Calculations on a 2D sheet of Janus SnSSe (4 layers) with HSE06@PBE yield a computed VBM–CBM gap of 1.07 eV. Experiment gives SnSSe (alloy, P-3m1) a band gap of 1.59 eV (nanostructure, diffuse reflectance).

Calculations on monoclinic ordered SnSe1.25S0.75 in Cm, #8 with r²SCAN+D3(BJ) yield an average interlayer spacing of 6.148 Å.

With DFT (PBE), we obtain for a neutral C vacancy (site 2 of 2) in GeSi5C2 in Pmm2 (32-atom cell) a density of states within about 0.4 eV of the Fermi energy of 0.165 states/eV per atom.

Calculations on the rhombohedral RhCo(10-10) surface in R-3m, #166 (5.3 Å film) with DFT (PBEsol) yield an average nearest-neighbor distance of 2.459 Å, a slab thickness between the outermost nuclei of 4.419 Å and a shortest interatomic distance of 2.395 Å.

Calculations on a neutral Ir-on-Cu antisite in Mo3IrCuAl3 in P3m1 (32-atom cell, from the pure elements) with DFT-LDA (remark: doubtful: it includes the strain energy of another functional's geometry) yield a ΔE_f of -2.23 eV.

With DFT (PBEsol), we obtain for the (11-20) surface of TiCrC2 in R-3m (5.9 Å film) a density of states within about 0.2 eV of the Fermi energy of 0.602 states/eV per atom.

Calculations on a sheet of SnGeSe2 in P21/m (1 layer) with HSE06@PBE yield a computed lowest direct bandgap of 1.570 eV.

Calculations on Li2TaNbO6 in R3 with DFT (PBE) yield a bulk modulus B of 83 GPa.

Calculations on trigonal Ta2CN in P3m1, #156 with DFT (PBEsol) yield an a of 3.233 Å, a lattice constant c of 5.881 Å, a mass per unit volume of 12.10 g/cm³, an average nearest-neighbor distance of 2.030 Å and a shortest interatomic distance of 2.027 Å.

With DFT (PBEsol), we obtain for the trigonal TaWC(11-20) surface in P3m1, #156 (6.1 Å film) a surface formation energy of 3.85 J/m2.

Calculations on a F dopant on an O site (FO) in α-LiAlO2 (under -0.75% of biaxial strain in the (0001) plane ({111} on the underlying cubic axes), 1 in 14) with DFT (PBEsol) yield a ΔE_sub of 3.88 eV.

With DFT (PBEsol), we obtain for a Pd dopant on an Ir site (PdIr) in orthorhombic TaIrSi in Pnma, #62 (1 in 8) an a of 6.374 Å, a b of 3.770 Å, a lattice constant c of 7.284 Å, an average distance from the impurity site to the 4 nearest atoms of 2.425 Å and a relative variation of the volume per atom of 0.114 %.

Calculations on C substituting for N (site 1 of 4) in Ga5AlN4P2 in Cm (8.33% C) with PBE+D3(BJ) yield a computed energy of the lowest unoccupied state relative to the highest occupied state of 0.000 eV.

Calculations on a vanadium dopant on a Ti site (site 1 of 3) in monoclinic ordered Zr0.25Ti0.75O2 in Pm, #6 (1 in 6) with DFT (PBE) yield a total spin magnetic moment of the cell of 1 μB and a largest atomic spin magnetic moment of 0.970 μB.

With PET-OMAD-S (machine-learned potential), we obtain for V2WTa3C6 in P-6 (remark: doubtful: the cell and its end members may not have kept one structure) a mixing energy relative to VTaC2 and WTaC2 in the P-6 structure of -7.574 meV per atom.

With PBE+D3(BJ), we obtain for a neutral Se-on-S antisite (site 3 of 7) in Ta2W2S7Se in P3m1 (36-atom cell) a density of states within about 0.4 eV of the Fermi energy of 0.325 states/eV per atom.

Calculations on the monoclinic AlBN2(010) surface in Cm, #8 (4.0 Å film) with DFT (PBEsol) yield an ionization energy of 4.83 eV.

With DFT (PBEsol), we obtain for the (001) surface of Ti3CN2 in I4/mmm (19.1 Å film) a work function φ of 3.07 eV.

Calculations on the (100) surface of HgCd2SeTe2 in I-4m2 (4.6 Å film) with DFT (PBE) yield an average nearest-neighbor distance of 2.708 Å, a slab thickness between the outermost nuclei of 3.172 Å and a shortest interatomic distance of 2.597 Å.

Calculations on an O dopant on a N site (ON) (next to 4 In and 2 Sc) in tetragonal Sc2InN3 in I4/mmm, #139 (1 in 15) with MACE-MPA-0+D3(BJ) (machine-learned potential) yield a ΔE_sub of -3.21 eV.

With DFT (PBEsol), we obtain for the rhombohedral Li3AgPCl(11-20) surface in R3m, #160 (7.1 Å film) a computed lowest direct bandgap of 1.855 eV.

Calculations on a neutral As antisite on the P site (AsP) (next to 3 Al and 1 Ga) in monoclinic ordered Ga0.25Al0.75P0.5As0.5 in Pm, #6 (32-atom cell, from the pure elements) with MACE-MPA-0 (machine-learned potential) yield a ΔE_f of 0.29 eV.

With PBE+D3(BJ), we obtain for a 2D sheet of monoclinic ordered Sn0.5Ge0.5SSe in P2/m, #10 (2 layers) a cleavage energy E_cl of 0.37 J/m2.

Calculations on the neutral As vacancy (VAs) in orthorhombic ordered InP0.5As0.5 in Pmm2, #25 (under +1% of biaxial strain in the (100) plane ({110} on the underlying cubic axes), 32-atom cell) with DFT-LDA yield a computed energy of the lowest unoccupied state relative to the highest occupied state of 0.000 eV.